DFT-PBEsol predicts that YScS2 [I41/amd, tetragonal] has a calculated electronic band gap of 0.00 eV. DD-r2SCANH with spin-orbit coupling predicts that double perovskite Ba2YSbO6 has a calculated electronic band gap of 7.12 eV. DFT (r2SCAN) predicts that La2NH [R-3m] has a calculated electronic band gap of 0.00 eV. hybrid DFT (HSE06) predicts that Bi2AsS2 [C2/m, monoclinic] has a calculated electronic band gap of 0.63 eV. DFT (r2SCAN) predicts that Ca2BN2Cl [R-3m] has a calculated electronic band gap of 3.54 eV. Measurements on Ca2BN2Cl (Pnma) find a band gap of 3.99 eV (powder, diffuse reflectance). hybrid DFT (HSE06) predicts that NaAcS2 [R-3m, rhombohedral] has a calculated electronic band gap of 3.69 eV. G0W0 with spin-orbit coupling predicts that cubic perovskite CsHgF3 has a calculated electronic band gap of 3.33 eV. hybrid DFT (HSE06) gives ordered Hg0.5Zn0.5Te0.25Se0.75 [C2, monoclinic] a calculated electronic band gap of 0.93 eV. r2SCAN+rVV10 gives Li2MgI4 [Pmn21, orthorhombic] a calculated electronic band gap of 4.54 eV. DFT (r2SCAN) gives TiRu3 [Pm-3m] a calculated electronic band gap of 0.00 eV. hybrid DFT (HSE06) gives CsKI2 [Fm-3m] a calculated electronic band gap of 4.60 eV. hybrid DFT (HSE06) gives Th2AsO3 [C2/m] a calculated electronic band gap of 1.36 eV.